Computed values

Crystal & Symmetry & experimental value & Method & Result \\
\hline
rhombohedral SrIn$_2$P$_2$ & R$\bar{3}$m, No. 166 & - & r²SCAN & m*$_{DOS}$,e 0.105 m0; smallest principal value of the conduction-band effective mass tensor 0.087 m0; effective electron mass m$_n$* in the direction of largest mass 0.129 m0; CB to CB+1 separation ΔE at the CBM k-point 1.03 eV; density of states effective mass of holes m$_{dh}$ 0.285 m0; smallest principal effective mass of holes 0.076 m0 \\
rhombohedral NaGeAs & R3m, No. 160 & - & r²SCAN+rVV10 & m*$_{DOS}$,e 0.98 m0; smallest principal value of the conduction-band effective mass tensor 0.22 m0; effective electron mass m$_n$* in the direction of largest mass 0.54 m0; CB to CB+1 separation ΔE at the CBM k-point 1.79 eV; density of states effective mass of holes m$_{dh}$ 2.31 m0; smallest principal effective mass of holes 0.14 m0 \\
tetragonal indium(I) bromide & I4$_1$/amd, No. 141 & - & r²SCAN+rVV10 & m*$_{DOS}$,e 0.69 m0; smallest principal value of the conduction-band effective mass tensor 0.25 m0; effective electron mass m$_n$* in the direction of largest mass 0.35 m0; CB to CB+1 separation ΔE at the CBM k-point 1.32 eV; density of states effective mass of holes m$_{dh}$ 1.46 m0; smallest principal effective mass of holes 0.26 m0 \\
monoclinic BiSbI$_2$ & C2/m, No. 12 & - & r²SCAN+rVV10 & m*$_{DOS}$,e 0.45 m0; smallest principal value of the conduction-band effective mass tensor 0.13 m0; effective electron mass m$_n$* in the direction of largest mass 2.48 m0; CB to CB+1 separation ΔE at the CBM k-point 0.64 eV; density of states effective mass of holes m$_{dh}$ 0.53 m0; smallest principal effective mass of holes 0.44 m0 \\
orthorhombic germanium dichloride & Pbcn, No. 60 & - & r²SCAN & m*$_{DOS}$,e 0.56 m0; smallest principal value of the conduction-band effective mass tensor 0.47 m0; effective electron mass m$_n$* in the direction of largest mass 0.78 m0; CB to CB+1 separation ΔE at the CBM k-point 0.42 eV; density of states effective mass of holes m$_{dh}$ 0.88 m0; smallest principal effective mass of holes 0.68 m0 \\
Sr3MgGe2O8 & P21/c & - & r²SCAN & m*$_{DOS}$,e 0.41 m0; smallest principal value of the conduction-band effective mass tensor 0.41 m0; effective electron mass m$_n$* in the direction of largest mass 0.42 m0; CB to CB+1 separation ΔE at the CBM k-point 1.91 eV; density of states effective mass of holes m$_{dh}$ 5.58 m0; smallest principal effective mass of holes 3.80 m0 \\
tetragonal mercurous bromide & I4/mmm, No. 139 & - & r²SCAN & m*$_{DOS}$,e 0.77 m0; smallest principal value of the conduction-band effective mass tensor 0.16 m0; effective electron mass m$_n$* in the direction of largest mass 0.86 m0; CB to CB+1 separation ΔE at the CBM k-point 4.85 eV; density of states effective mass of holes m$_{dh}$ 4.13 m0; smallest principal effective mass of holes 0.63 m0 \\
1T-Sc$_2$CCl$_2$ & - & - & r²SCAN+D4 & m*$_{DOS}$,e 2.11 m0; minimum energy separation to the next conduction band for states near the CBM 2.93 eV; smallest principal value of the conduction-band effective mass tensor 0.45 m0; effective electron mass m$_n$* in the direction of largest mass 3.77 m0; CB to CB+1 separation ΔE at the CBM k-point 3.09 eV; density of states effective mass of holes m$_{dh}$ 4.21 m0 \\
orthorhombic LiInSe & Aem2, No. 39 & - & r²SCAN & m*$_{DOS}$,e 0.69 m0; smallest principal value of the conduction-band effective mass tensor 0.23 m0; effective electron mass m$_n$* in the direction of largest mass 0.64 m0; CB to CB+1 separation ΔE at the CBM k-point 1.20 eV; density of states effective mass of holes m$_{dh}$ 0.73 m0; smallest principal effective mass of holes 0.25 m0 \\
edgarbaileyite (Hg$_6$Si$_2$O$_7$) & - & - & r²SCAN & m*$_{DOS}$,e 1.33 m0; smallest principal value of the conduction-band effective mass tensor 0.67 m0; effective electron mass m$_n$* in the direction of largest mass 1.70 m0; CB to CB+1 separation ΔE at the CBM k-point 1.00 eV; density of states effective mass of holes m$_{dh}$ 2.66 m0; smallest principal effective mass of holes 0.40 m0 \\
defect chalcopyrite CdGa2S4 & I-4 & electron mass 0.21 m_e (single crystal, along c, 10 K, analysis of measured exciton spectra), hole mass 0.59 m_e (single crystal, 10 K, analysis of measured exciton spectra) & r²SCAN+rVV10 & m*$_{DOS}$,e 0.24 m0; smallest principal value of the conduction-band effective mass tensor 0.23 m0; effective electron mass m$_n$* in the direction of largest mass 0.29 m0; CB to CB+1 separation ΔE at the CBM k-point 1.10 eV; density of states effective mass of holes m$_{dh}$ 5.22 m0; smallest principal effective mass of holes 1.14 m0 \\
orthorhombic Hf$_2$ZrN$_3$I$_3$ & Pmmn, No. 59 & - & r²SCAN+rVV10 & m*$_{DOS}$,e 1.23 m0; smallest principal value of the conduction-band effective mass tensor 0.30 m0; CB to CB+1 separation ΔE at the CBM k-point 1.50 eV; density of states effective mass of holes m$_{dh}$ 0.68 m0; smallest principal effective mass of holes 0.18 m0; hole effective mass in the heaviest direction 1.73 m0 \\
hexagonal Zn$_4$In$_2$O$_7$ & P6$_3$/mmc, No. 194 & - & r²SCAN & m*$_{DOS}$,e 0.21 m0; smallest principal value of the conduction-band effective mass tensor 0.22 m0; effective electron mass m$_n$* in the direction of largest mass 0.22 m0; CB to CB+1 separation ΔE at the CBM k-point 0.38 eV; density of states effective mass of holes m$_{dh}$ 5.55 m0; smallest principal effective mass of holes 2.49 m0 \\
orthorhombic HgGeSe$_3$ & C222$_1$, No. 20 & - & r²SCAN+rVV10 & m*$_{DOS}$,e 0.15 m0; smallest principal value of the conduction-band effective mass tensor 0.14 m0; effective electron mass m$_n$* in the direction of largest mass 0.19 m0; CB to CB+1 separation ΔE at the CBM k-point 0.58 eV; density of states effective mass of holes m$_{dh}$ 1.18 m0; smallest principal effective mass of holes 0.43 m0 \\
RbPb2Ta3O10 & Amm2 & - & r²SCAN & m*$_{DOS}$,e 1.69 m0; smallest principal value of the conduction-band effective mass tensor 0.41 m0; CB to CB+1 separation ΔE at the CBM k-point 0.00 eV; density of states effective mass of holes m$_{dh}$ 1.96 m0; smallest principal effective mass of holes 0.55 m0; vertical energy spacing from the valence band edge to the next band below 0.21 eV \\
cubic NaTaO3 & Pm-3m & - & r²SCAN+rVV10 & m*$_{DOS}$,e 2.092 m0; smallest principal value of the conduction-band effective mass tensor 0.45 m0; effective electron mass m$_n$* in the direction of largest mass 0.45 m0; CB to CB+1 separation ΔE at the CBM k-point 0.00 eV; density of states effective mass of holes m$_{dh}$ 9.148 m0; smallest principal effective mass of holes 1.932 m0 \\
In3AsS3 & Amm2 & - & r²SCAN & m*$_{DOS}$,e 0.14 m0; smallest principal value of the conduction-band effective mass tensor 0.13 m0; effective electron mass m$_n$* in the direction of largest mass 0.17 m0; CB to CB+1 separation ΔE at the CBM k-point 0.81 eV; density of states effective mass of holes m$_{dh}$ 6.00 m0; smallest principal effective mass of holes 0.55 m0 \\
orthorhombic indium(I) chloride & Cmcm, No. 63 & - & r²SCAN+rVV10 & m*$_{DOS}$,e 0.64 m0; smallest principal value of the conduction-band effective mass tensor 0.34 m0; effective electron mass m$_n$* in the direction of largest mass 0.41 m0; CB to CB+1 separation ΔE at the CBM k-point 1.54 eV; density of states effective mass of holes m$_{dh}$ 0.72 m0; smallest principal effective mass of holes 0.21 m0 \\
orthorhombic aluminum oxyiodide & Pmmn, No. 59 & - & r²SCAN+D4 & m*$_{DOS}$,e 1.75 m0; minimum energy separation to the next conduction band for states near the CBM 0.16 eV; smallest principal value of the conduction-band effective mass tensor 0.42 m0; effective electron mass m$_n$* in the direction of largest mass 4.03 m0; CB to CB+1 separation ΔE at the CBM k-point 0.61 eV; density of states effective mass of holes m$_{dh}$ 2.54 m0 \\
rhombohedral Zn$_2$ZrO$_4$ & R$\bar{3}$m, No. 166 & - & r²SCAN+rVV10 & m*$_{DOS}$,e 0.43 m0; smallest principal value of the conduction-band effective mass tensor 0.44 m0; effective electron mass m$_n$* in the direction of largest mass 0.50 m0; CB to CB+1 separation ΔE at the CBM k-point 0.27 eV; density of states effective mass of holes m$_{dh}$ 3.78 m0; smallest principal effective mass of holes 1.38 m0 \\
orthorhombic CaInBr$_3$ & Cmcm, No. 63 & - & r²SCAN+rVV10 & m*$_{DOS}$,e 0.50 m0; smallest principal value of the conduction-band effective mass tensor 0.45 m0; effective electron mass m$_n$* in the direction of largest mass 0.62 m0; CB to CB+1 separation ΔE at the CBM k-point 0.92 eV; density of states effective mass of holes m$_{dh}$ 1.58 m0; smallest principal effective mass of holes 1.16 m0 \\
pyrite-type cadmium peroxide & - & - & r²SCAN & m*$_{DOS}$,e 9.38 m0; smallest principal value of the conduction-band effective mass tensor 2.51 m0; effective electron mass m$_n$* in the direction of largest mass 2.51 m0; CB to CB+1 separation ΔE at the CBM k-point 1.67 eV; density of states effective mass of holes m$_{dh}$ 2.60 m0; smallest principal effective mass of holes 1.24 m0 \\
tetragonal Hg$_2$GeSe$_4$ & I$\bar{4}$2m, No. 121 & - & r²SCAN+rVV10 & m*$_{DOS}$,e 0.13 m0; smallest principal value of the conduction-band effective mass tensor 0.10 m0; effective electron mass m$_n$* in the direction of largest mass 0.24 m0; CB to CB+1 separation ΔE at the CBM k-point 1.61 eV; density of states effective mass of holes m$_{dh}$ 1.12 m0; smallest principal effective mass of holes 0.66 m0 \\
orthorhombic CaBi$_2$Sb$_2$O$_9$ & Fmm2, No. 42 & - & r²SCAN & m*$_{DOS}$,e 0.77 m0; smallest principal value of the conduction-band effective mass tensor 0.33 m0; effective electron mass m$_n$* in the direction of largest mass 15.85 m0; CB to CB+1 separation ΔE at the CBM k-point 1.66 eV; density of states effective mass of holes m$_{dh}$ 5.37 m0; smallest principal effective mass of holes 1.63 m0 \\